At the DFT-HSE06 level, Se1 Te2 Zn3 (space group C222) ((001) in-plane biaxial strain of +1.5%, no out-of-plane cell relaxation) shows a me* of 0.09 m₀. According to DFT-r2SCAN, CdSn2S3 (space group I4/mmm) (I4/mmm order) has a computed VBM–CBM gap of 0.0 eV. At the DFT (LDA) level, h-WO3 (space group P6/mmm) (-1% biaxial strain parallel to (11-20)) shows a mean atomic volume of 14 Å3/atom. Experimentally, unstrained WO3 (P6/mmm) has a volume of 14.99 Å³/atom (diffraction). According to DFT-PBEsol, Na1 O2 Y1 (space group R-3m) has a mean atomic volume of 14 Å3/atom. Measurements on Na1 O2 Y1 (C2/c) find a volume of 13.62 Å³/atom (diffraction).